Simulation summary

crystal	symmetry	system	method	remark	result	measured
Cu1 Rh8	I4/mmm	external pressure of 16 GPa	vdW-DF2	-	atomic volume 14.1 Å³/atom	-
Al4SiC4	P63mc	+2% uniaxial strain along [0001], other dimensions held	GGA-PBEsol	-	strain energy 5.129 meV/atom; σ (uniaxial, tension positive) 7.192 GPa	-
Mg1 Te1	F-43m	-	GLLB-SC	doubtful	electron effective mass m* 0.21 mₑ	-
SiC	P3m1	+1% uniaxial strain along [1-100]	EV93	-	electron effective mass m* 0.36 mₑ	unstrained SiC (phase not stated): electron mass = 0.6 m_e (mean value)
Co1 Fe1 Sn1	P63/mmc	-	EV93	-	density of electronic states g(E) within roughly 0.2 eV on either side of the Fermi level 1.014 states/eV per atom; spin polarisation in the vicinity of the Fermi level -61.45 %; highest spin magnetic moment among all atomic sites 2.651 μ_B	-
Nb3 S7 Te1 W1	Pm	(001) biaxial strain, ε = +2.4%	LAK	-	density of electronic states g(E) within roughly 0.4 eV on either side of the Fermi level 0.511 states/eV per atom	-
Mg3CuO4	Cmmm	-	HSE	doubtful: it includes the strain energy of another functional's geometry	formation energy per atom -2.23 eV/atom	-
Ga1 Y1 Zn1	P63/mmc	-	PET-OMAD-S (machine-learned potential)	-	atomic volume 19.5 Å³/atom	-
Al7 Ti2	Fmmm	-	GGA-PBEsol	without LO-TO splitting	highest Γ-point phonon frequency 523 cm⁻¹	-
ordered HgSe0.125Te0.875	Fmm2	-	CAM-B3LYP	doubtful: the run may have ended in a false, metastable or unconverged electronic or spin state	theoretical lowest direct bandgap 0.699 eV	-
Ba3 C3 N3 Rh1	P63/m	+1.6% [11-20] uniaxial strain	HSE	-	theoretical energy band gap 0.99 eV	-
SiSe2	P-3m1	-	TASK	-	directionally averaged hole effective mass (harmonic mean) 0.385 mₑ	-
B3 Ru2	P63/mmc	external pressure of 5 GPa	r²SCAN	-	a-axis length 2.892 Å; lattice parameter c 12.73 Å; density 8.448 g/cm^3; avg. NN distance rNN 2.042 Å; minimum distance from Ru to its nearest neighbors 2.173 Å; largest Ru–ligand distance in the first coordination shell 2.179 Å	B3 Ru2 (P63/mmc) at ambient pressure: a = 2.905, c = 12.816 Å (neutron powder diffraction); B3 Ru2 (hexagonal, P63/mmc) at ambient pressure: density = 8.32 g/cm³ (theoretical density from lattice)
ordered Hg0.6Zn0.4S0.4Te0.6	Imm2	-	PET-OMat-S (machine-learned potential)	-	Hill shear modulus 16.99 GPa; Young's modulus (Voigt–Reuss–Hill average) 45.06 GPa; Voigt-Reuss-Hill Poisson ratio ν_VRH 0.326; speed of sound (longitudinal, polycrystalline) 3.151 km s⁻¹; transverse elastic wave velocity in the polycrystal 1.601 km s⁻¹; Debye temperature from elastic constants 172.8 K	-
pseudobrookite MgTi2O5	-	-	GFN1-xTB (tight binding)	doubtful	electron effective mass m* 2.26 mₑ	-
WInO4	Cmmm	-2% uniaxial strain along [010]	HSE	-	theoretical energy band gap 0.00 eV	-
InGa3Al2N6	C222	-	HSE	-	theoretical energy band gap 3.02 eV	-
1T-NbS2	-	-1.2% [1-100] uniaxial strain	GFN1-xTB (tight binding)	-	density of electronic states g(E) within roughly 0.2 eV on either side of the Fermi level 1.083 states/eV per atom; mean Fermi velocity ⟨vF⟩ 2.161 10⁵ m/s; strain energy 0.555 meV/atom; σ (uniaxial, tension positive) -1.160 GPa	-
CrB-type NbB	Cmcm	-1% [100] uniaxial strain	r²SCAN	-	largest Nb–ligand distance in the first coordination shell 2.597 Å; average lateral strain 0.231 %	-
LuPt2Al	Fm-3m	on the lattice of ScPt2Al	LDA (VWN)	-	density of electronic states g(E) within roughly 0.2 eV on either side of the Fermi level 0.410 states/eV per atom; mean Fermi velocity ⟨vF⟩ 8.233 10⁵ m/s	-
C10H14O4Pd	P-1	-	LDA	-	directionally averaged hole effective mass (harmonic mean) 1.961 mₑ	-
Sr2UNiO6	Fm-3m	-	r²SCAN	doubtful	lowest optical phonon frequency at Γ (imaginary shown as negative) -158.2 cm⁻¹	-
S8 Sn1 Ti2 Zr1	P3m1	-	r2SCAN+rVV10	-	directionally averaged hole effective mass (harmonic mean) 1.020 mₑ	-
Co1 Cu5 Pt1	Cm	(001) biaxial strain, ε = +1%	PET-OMat-S (machine-learned potential)	-	atomic volume 12.5 Å³/atom	-
Al3 Co1 Mn2	P4/mmm	-	GGA-PBEsol	without LO-TO splitting	highest Γ-point phonon frequency 377 cm⁻¹	-
H2Ca2O3	P-3m1	+1.6% uniaxial strain along [11-20], other dimensions held	GLLB-SC	-	electron effective mass m* 0.58 mₑ	-
Cr1 F6 Mn1	R-3	-	vdW-DF-cx	doubtful: it includes the strain energy of another functional's geometry	formation energy per atom -2.55 eV/atom	-
CoPt3	P4/nmm	-	r²SCAN	doubtful	formation energy per atom -0.04 eV/atom	-
Ba5Se4Te	I4/m	on the lattice of Sr5Se4Te	revPBE0	-	theoretical energy band gap 3.00 eV	-
ordered Ga0.375Al0.625As	Cm	Cm configuration, 58% heteroatomic pairs	GGA-PBEsol	-	total energy with respect to the Cm configuration with 50% unlike-atom pairs 0.492 meV/atom	-
In1 Pt2	P63/mmc	external pressure of 15 GPa	r²SCAN	-	density of electronic states g(E) within roughly 0.2 eV on either side of the Fermi level 0.253 states/eV per atom	-
C7H8S	P21	+1.2% biaxial strain in the (010) plane	r2SCAN+D3(BJ)	-	atomic volume 10.3 Å³/atom	-